Simulation summary

DFT (PBEsol) gives rhombohedral ordered Na<sub>0.5</sub>Li<sub>0.5</sub>NbO<sub>3</sub> in R3 a mean electronic relative permittivity of 4.234, a long-wavelength refractive index (mean over directions) of 2.058 and a birefringence (extraordinary less ordinary index) of -0.421.
r²SCAN+D3(BJ)-ATM gives monoclinic Ca<sub>4</sub>SeSF<sub>4</sub> in C2/m a mean electronic relative permittivity of 3.288 and a long-wavelength refractive index (mean over directions) of 1.813.
DFT (PBEsol) gives monoclinic AgGaSe<sub>2</sub>O<sub>8</sub> in C2/m (remark: doubtful) a mean electronic relative permittivity of 3.823 and a long-wavelength refractive index (mean over directions) of 1.955.
r²SCAN+D4 predicts that cubic BAs (at 12 GPa) has a mean electronic relative permittivity of 9.064, a long-wavelength refractive index (mean over directions) of 3.011 and a birefringence (extraordinary less ordinary index) of 0.000. Experimentally, BAs (F-43m) at ambient pressure has a refractive index of 3.04 (at 908 nm, Fabry-Perot interference).
r2SCAN meta-GGA predicts that monoclinic Na<sub>2</sub>LiNb<sub>3</sub>O<sub>6</sub> in Cm has a mean electronic relative permittivity of 7.784 and a long-wavelength refractive index (mean over directions) of 2.790.
DFT-LDA gives BiGaO2S in P4mm a mean electronic relative permittivity of 7.170, a long-wavelength refractive index (mean over directions) of 2.678, a birefringence (extraordinary less ordinary index) of -0.287 and a lowest optical phonon at the zone centre (negative if imaginary) of 108.4 cm⁻¹.
BLYP predicts that cubic Cs<sub>2</sub>KRhF<sub>6</sub> in Fm-3m has a mean electronic relative permittivity of 2.479, a long-wavelength refractive index (mean over directions) of 1.575 and a birefringence (extraordinary less ordinary index) of 0.000.
r²SCAN+D3(BJ) gives PN2Cl5 in P1 a mean electronic relative permittivity of 2.432 and a long-wavelength refractive index (mean over directions) of 1.560.
DFT (PBEsol) predicts that tetragonal ordered Hf<sub>0.5</sub>Ti<sub>0.5</sub>SiS<sub>4</sub> in I-4m2 (-1.5% uniaxial strain along [100]) (remark: doubtful) has a mean electronic relative permittivity of 11.25 and a long-wavelength refractive index (mean over directions) of 3.354.
DFT (PBEsol) predicts that orthorhombic BaCaZnAs<sub>2</sub> in Cmc2<sub>1</sub> (remark: doubtful) has a mean electronic relative permittivity of 11.71, a mean lattice thermal conductivity at 300 K of 2.242 W/(m K), a mean lattice thermal conductivity at 300 K with a single isotope of each element of 2.257 W/(m K) and a long-wavelength refractive index (mean over directions) of 3.422.
r²SCAN+D3(BJ) gives In3AuO6 in P-1 a mean electronic relative permittivity of 5.437 and a long-wavelength refractive index (mean over directions) of 2.332.
SOGGA predicts that monoclinic Li<sub>2</sub>LaBiSe<sub>2</sub>S<sub>2</sub> in P2/m has a mean electronic relative permittivity of 8.259 and a long-wavelength refractive index (mean over directions) of 2.874.